Computed values

When neutral P on the Sb site in ordered In0.25Ga0.75P0.5Sb0.5 in P-4m2 (32-atom host supercell, chemical potentials taken from the elemental phases) is calculated with DFT (PBEsol), the ΔE_f is -0.44 eV. We ran DFT (PBEsol) on the (110) Rb2PtH6 surface in Fm-3m (thickness t = 11.9 Å) and found that its IP is 5.51 eV. When a neutral Se vacancy (site 2 of 3) in a sheet of In2Ga2Se3Te (32-atom cell) is calculated with r2SCAN meta-GGA, the distance between the outermost atomic planes is 5.405 angstrom, the average outward movement of the atoms coordinating the defect site is -0.301 angstrom and the maximum host-atom displacement Δr_max is 0.448 angstrom. We ran HISS+SOC on Cu3Al2InSe6 in C2 (remark: doubtful: it includes the strain energy of another functional's geometry) and found that its alloy formation enthalpy from the P-4m2 parent compounds CuAlSe2 and CuInSe2 is -8.226 meV/atom. When the (11-20) BaPdAs surface in P-6m2 (thickness t = 10.8 Å) is calculated with HISS, the calculated VBM–CBM gap is 0.00 eV. When Au incorporated on the Cu sublattice in Ti2CuAl3 in P3m1 (site fraction 1/4) is calculated with r2SCAN meta-GGA, the lattice constant a is 2.851 angstrom, the c is 13.33 angstrom, the mean distance between the dopant and its 12 nearest neighbours is 2.791 angstrom and the ΔV_atom/V_atom is 1.411 %. When neutral O in an interstitial position in HfNb2AlC2 in P63/mmc (48-atom host supercell, chemical potentials taken from the elemental phases) is calculated with DFT (PBEsol), the ΔE_f is -2.35 eV. We ran DFT (PBEsol) on the (100) surface of CoPt4Ni4 in I4/mmm (4.0 Å film) and found that its magnetic moment is 0.84 Bohr magnetons per atom. When the (100) surface of AgCuS in Pnma (7.9 Å film) is calculated with DFT (PBEsol), the conduction band minimum below the vacuum level is 3.50 eV. We ran MACE-MPA-0 (machine-learned potential) on neutral Sb on the Au site (next to 5 Sb and 1 Sn) in Au3SnSb2 in I4/mmm (30-atom host supercell, chemical potentials taken from the elemental phases) and found that its ΔE_f is 0.14 eV. We ran r2SCAN meta-GGA on the (11-20) Zr2GaC surface in R3m (thickness t = 9.9 Å) and found that its average nearest-neighbor distance is 2.309 angstrom, its slab thickness d between the centres of the outermost atoms is 8.199 angstrom and its minimum distance between any two atoms is 2.155 angstrom. When the (110) surface of CsPSSe2 in Immm (22.7 Å film) is calculated with SCAN+rVV10, the conduction band minimum below the vacuum level is 3.31 eV. When Sc4Pd2Al in R-3m is calculated with HSE06 hybrid DFT, the electronic density of states near the Fermi level (within about 0.2 eV) is 0.571 states/eV per atom. We ran PET-MAD-S 1.6 (machine-learned potential) on a neutral Cu-on-Pt antisite in RuPt2CuAl2 in P-4m2 (24-atom cell, from the pure elements) and found that its ΔE_f is 1.59 eV. We ran rev-vdW-DF2 on neodymium oxybromide in P4/nmm and found that its atomic volume is 20.0 A^3/atom. In experiments on it, the volume is 20.49 Å³/atom (diffraction). When a sheet of MnS2O6F2 in P-3 (2 layers) is calculated with HISS, the IP is 8.69 eV.